{"formula": "GdIn3", "sg": "Pm-3m", "xc": "LDA", "spin moment of gadolinium [μB]": 6.97}
{"formula": "rocksalt gadolinium arsenide", "xc": "PBE", "spin moment of gadolinium [μB]": 6.94}
{"formula": "GdCd4O(BO3)3", "sg": "Cm", "xc": "PBE", "spin moment of gadolinium [μB]": 6.78}
{"formula": "B2 RhGd", "xc": "BLYP", "spin moment of gadolinium [μB]": 6.94, "spin moment of rhodium [μB]": 0.00}
{"formula": "hexagonal Gd5Si3", "sg": "P6_3/mcm", "xc": "optB86b-vdW", "spin moment of gadolinium [μB]": 7.11}
{"formula": "cubic gadolinium hexaboride", "sg": "Pm-3m", "observed": "ordered moment 6.9 μB (for Gd, neutron diffraction)", "xc": "PBE", "spin moment of gadolinium [μB]": 6.78}
{"formula": "monoclinic GdK3F6", "sg": "P2_1/c", "xc": "LAK", "spin moment of gadolinium [μB]": 6.89}
{"formula": "orthorhombic PdGd", "sg": "Cmcm", "xc": "revPBE", "spin moment of gadolinium [μB]": 6.98}
{"formula": "GdScO3", "sg": "Pnma", "xc": "r2SCAN+D3", "spin moment of gadolinium [μB]": 6.85}
{"formula": "orthorhombic NiGd", "sg": "Cmcm", "observed": "ordered moment 0.12 μB (for Ni, roughly, spin and orbital parts together, opposite to the Gd moments, at 25 K, by x-ray magnetic circular dichroism, on a polycrystal)", "xc": "r2SCAN+D4", "spin moment of gadolinium [μB]": 7.16, "spin moment of nickel [μB]": 0.16}
{"formula": "gadolinium orthoferrite perovskite", "xc": "r2SCAN+rVV10", "spin moment of gadolinium [μB]": 6.85, "spin moment of iron [μB]": 3.79}
{"formula": "Ba2GdInTe5", "sg": "Cmc21", "xc": "PBE+D3", "spin moment of gadolinium [μB]": 6.91}
{"formula": "tetragonal Rh2GdSi2", "sg": "I4/mmm", "xc": "vdW-DF3-opt2", "spin moment of gadolinium [μB]": 7.00}
{"formula": "GdAl2", "sg": "Fd-3m", "xc": "optB88-vdW", "spin moment of gadolinium [μB]": 7.14}
{"formula": "orthorhombic Gd2Ba3P4S16", "sg": "Pbcn", "xc": "B3LYP", "spin moment of gadolinium [μB]": 6.99}
{"formula": "half-Heusler BiPdGd", "xc": "r2SCAN+D3", "spin moment of gadolinium [μB]": 7.07}
{"formula": "CsGdCdSe3", "sg": "Cmcm", "xc": "PBE+D3", "spin moment of gadolinium [μB]": 6.89}
{"formula": "GdMnO3", "sg": "Pnma", "xc": "PBE", "spin moment of gadolinium [μB]": 6.80, "spin moment of manganese [μB]": 3.05}
{"formula": "alpha-gadolinium", "observed": "ordered moment 6.44 μB (single crystal, for Gd, local 4f moment by spin density integration, below saturation at unstated measurement temperature, excludes conduction electron polarization, polarized neutron diffraction)", "xc": "LDA", "spin moment of gadolinium [μB]": 7.15}
{"formula": "C15 Ir2Gd", "xc": "HSE06", "spin moment of gadolinium [μB]": 7.13}
{"formula": "GGG (gadolinium gallium garnet)", "xc": "r2SCAN+D4", "spin moment of gadolinium [μB]": 6.88}
{"formula": "hexagonal AgGdGe", "sg": "P-62m", "xc": "AM05", "spin moment of gadolinium [μB]": 6.94}
{"formula": "monoclinic GdCOB", "sg": "Cm", "xc": "r2SCAN", "spin moment of gadolinium [μB]": 6.84}
{"formula": "bixbyite gadolinium oxide", "xc": "optB86b-vdW", "spin moment of gadolinium [μB]": 6.79}
{"formula": "orthorhombic ZnGdCsTe3", "sg": "Cmcm", "xc": "RPBE", "spin moment of gadolinium [μB]": 6.90}
{"formula": "Gd2CuO4", "sg": "I4/mmm", "xc": "r2SCAN+rVV10", "spin moment of gadolinium [μB]": 6.84, "spin moment of copper [μB]": 0.48}
{"formula": "orthorhombic InGdBa2Se5", "sg": "Cmc2_1", "xc": "optB86b-vdW", "spin moment of gadolinium [μB]": 6.89}
{"formula": "CsGdHgSe3", "sg": "Cmcm", "xc": "BEEF-vdW", "spin moment of gadolinium [μB]": 6.88}
{"formula": "monoclinic GdNO5H2", "sg": "P2_1", "xc": "RPBE", "remark": "it relaxed far from the starting structure", "spin moment of gadolinium [μB]": 6.85}
{"formula": "GdN", "sg": "Fm-3m", "observed": "GdN (Fm-3m): ordered moment 7 μB (film, 79.4 nm, for Gd, SQUID saturation magnetisation)", "xc": "r2SCAN+D3", "spin moment of gadolinium [μB]": 6.92}
{"formula": "huntite-type gadolinium iron borate", "xc": "PBE+U", "spin moment of gadolinium [μB]": 6.83, "spin moment of iron [μB]": 3.95}
{"formula": "GdAg2", "sg": "I4/mmm", "xc": "r2SCAN+rVV10", "spin moment of gadolinium [μB]": 7.14}